G0W0@r²SCAN+U with spin-orbit coupling run on calcite-type ferric borate, geometry optimized at the r²SCAN+U level finished: calculated bandgap energy = 4.25 eV
r²SCAN+D4 run on LaPdBi (space group F-43m) finished: calculated bandgap energy = 0.37 eV [measured: band gap 0.05 eV (polycrystal, Arrhenius slope of high-temperature resistivity)]
HSE06 run on rock-salt SrSe (space group Fm-3m), on the r2SCAN+rVV10 structure finished: calculated bandgap energy = 3.07 eV [measured: optical gap 3.73 eV (NaCl type, 300 K, absorption edge)]
r²SCAN0 run on chalcopyrite copper gallium selenide, geometry: r2SCAN finished: calculated bandgap energy = 2.24 eV [measured: band gap 1.68 eV (chalcopyrite, 300 K)]
r²SCANh run on spinel Sc2CdS4 finished: calculated bandgap energy = 1.97 eV [measured: optical gap 2.3 eV (spinel, optical absorption)]
r²SCAN0 run on bixbyite gadolinium(III) oxide, geometry: r2SCAN finished: calculated bandgap energy = 6.17 eV [measured: band gap 5.3 eV (bixbyite)]
rev-vdW-DF2 run on cesium tin triiodide (space group Pnma) (remark: it relaxed far from the starting structure) finished: calculated bandgap energy = 0.87 eV
HSE06+D3 run on CaF2 (space group Fm-3m) finished: calculated bandgap energy = 9.53 eV [measured: band gap 12.0 eV (298 K)]
mBJ run on Ta2K3AsSe11 (space group Cc), cell and ions relaxed in r2SCAN+rVV10 finished: calculated bandgap energy = 1.65 eV
r²SCAN with its own U and V run on Ti5Sr2Ba3O15 (space group C2/m), geometry: r2SCAN finished: calculated bandgap energy = 3.59 eV [measured: Ba0.6Sr0.4TiO3 (alloy, Pm-3m): optical gap 3.1 eV (ceramic, UV-vis absorption)]
DD-RSH-CAM with spin-orbit coupling run on V2ZnBa2O8 (space group P21/c), geometry: r2SCAN finished: calculated bandgap energy = 7.08 eV
r²SCAN with spin-orbit coupling run on scheelite lithium yttrium fluoride, geometry: r2SCAN finished: calculated bandgap energy = 8.92 eV [measured: band gap 10.3 eV (scheelite, single crystal)]